{"formula": "titanium monoboride", "sg": "I4₁/amd", "measured": "TiB (Pnma): Young's modulus 467 GPa", "xc": "PBEsol", "electronic DOS in a window of about ±0.2 eV centered on the Fermi energy [states/eV per atom]": 0.555, "isotropic shear modulus μ (Hill approximation) [GPa]": 199.7, "E_Hill [GPa]": 459.9, "elastic tensor component C11 [GPa]": 474.1, "elastic tensor component C12 [GPa]": 97.99, "elastic tensor component C13 [GPa]": 95.46}
{"formula": "RhPd₈", "sg": "I4/mmm", "case": "+0.75% isotropic strain within the (001) plane", "xc": "SCAN+rVV10", "electronic DOS in a window of about ±0.2 eV centered on the Fermi energy [states/eV per atom]": 2.076}
{"formula": "MgAg₂TiSe₄", "sg": "I4̄", "xc": "HSE06", "elastic tensor component C13 [GPa]": 42.69, "elastic tensor component C33 [GPa]": 57.12, "elastic tensor component C44 [GPa]": 14.14, "ν (Hill average)": 0.388, "longitudinal wave velocity of the polycrystalline aggregate [km/s]": 3.659, "transverse wave speed cT in a polycrystalline solid [km/s]": 1.567}
{"formula": "Ti₈SnGeN₄O₂", "sg": "Imm2", "case": "-2.4% isotropic strain within the (001) plane", "xc": "r²SCAN", "remark": "doubtful", "strain energy per atom [meV per atom]": 17.09}
{"formula": "Ti₂MoTe₆", "sg": "P6̄m2", "xc": "rev-vdW-DF2", "formation energy per atom [eV per atom]": -0.5}
{"formula": "Cd₅MnPt₆", "sg": "Immm", "xc": "PBEsol", "electronic DOS in a window of about ±0.4 eV centered on the Fermi energy [states/eV per atom]": 0.298, "spin polarisation near the Fermi level [%]": -0.74, "isotropic shear modulus μ (Hill approximation) [GPa]": 59.05, "E_Hill [GPa]": 158.9, "largest atomic spin magnetic moment [μ_B]": 3.933, "ν (Hill average)": 0.346}
{"formula": "CoIrAgAl3", "sg": "I4/mmm", "xc": "LDA", "electronic DOS in a window of about ±0.4 eV centered on the Fermi energy [states/eV per atom]": 0.378}
{"formula": "Ti5Te4", "sg": "I4/m", "xc": "r²SCAN", "electronic DOS in a window of about ±0.2 eV centered on the Fermi energy [states/eV per atom]": 0.725}
{"formula": "Sc₂GeSe₄", "sg": "Fd3̄m", "xc": "r²SCAN", "average volume per atom [Å^3/atom]": 26}
{"formula": "SrCa₂WN₄", "sg": "Pmn2₁", "xc": "HSE06", "computed band-gap energy [eV]": 3.7}
{"formula": "Zr3Ga2", "sg": "P4/mbm", "measured": "volume 19.94 Å³/atom (diffraction)", "xc": "HSE06", "average volume per atom [Å^3/atom]": 20}
{"formula": "PtNi2Al4", "sg": "R-3m", "xc": "SevenNet-l3i5 (machine-learned potential)", "formation energy per atom [eV per atom]": -0.6}
{"formula": "Lu₂BiO₂", "sg": "I4/mmm", "case": "at a pressure of 4 GPa", "xc": "PET-OMat-S (machine-learned potential)", "average volume per atom [Å^3/atom]": 18}
{"formula": "C₂₄H₁₀F₂₄N₁₀Ir₂", "sg": "P1̄", "xc": "rVV10", "bulk modulus B0 [GPa]": 11}
{"formula": "TiPtS₂Se₂", "sg": "P3̄m1", "xc": "HSE06", "computed direct band gap [eV]": 0.479}
{"formula": "W₅Ag₃", "sg": "C2/m", "xc": "PET-OMat-S (machine-learned potential)", "min. optical phonon freq. at Γ (imag. as negative) [cm⁻¹]": 31.13}